Calculated properties

PET-MAD-S 1.6 (machine-learned potential) gives Ag2CdSn (P21/m) an atomic volume of 20 Å³/atom.
PBE predicts that the (100) facet of orthorhombic ordered Sn0.25Ge0.75 (Pmn21, orthorhombic) (8.4-Å-thick slab passivated with hydrogen) has a distance between the slab's top and bottom atomic planes, not counting H of 6.359 angstrom and a shortest distance between non-H atoms of 2.468 angstrom.
PBE+D3(BJ) predicts that monoclinic ordered MgGeAs0.5P1.5 (C2, monoclinic) has a CBM effective mass of 0.14 m_0.
PBE gives nitrogen on the oxygen site (N_{O}) (next to 1 Mg and 4 Zn) in trigonal Mg2ZnO3 (P-3m1, trigonal) (16.7% N-doped) (remark: doubtful: the moment doesn't fit the electron count, so bands are partly filled on this k-mesh) a net spin magnetisation per cell of 0.712 μ_B and a largest single-site spin moment (m_max) of 0.301 μ_B.
optB88-vdW predicts that the neutral carbon self-interstitial (C_{i}) in trigonal Ta2NbC3 (P-3m1, trigonal) (24-atom supercell, elemental reference states) (remark: doubtful: it includes the strain energy of another functional's geometry) has a formation energy E_f of 5.5 eV.
AM05 predicts that the (110) surface of chalcopyrite MgSiN2 (I-42d) (6.5 Å film) (remark: doubtful) has a theoretical band gap of 1.8 eV. In the lab, bulk MgSiN2 (wurtzite-type superstructure, orthorhombic, Pna21) shows a band gap of 5.6 eV (powder, X-ray absorption and emission spectroscopy).
PBE+D3(BJ) gives a neutral Pb vacancy in a sheet of PbCdTe2 (36-atom cell) (remark: doubtful) an E_vac − E_F of 3.5 eV.
PBEsol predicts that a neutral oxygen vacancy (V_{O}) (next to 3 Mg and 3 Zn) in rhombohedral ordered Mg0.75Zn0.25O (R-3m, rhombohedral) (32-atom simulation cell) has a mean outward NN displacement Δr around the defect of -0.040 angstrom and a maximum host-atom displacement of 0.131 angstrom.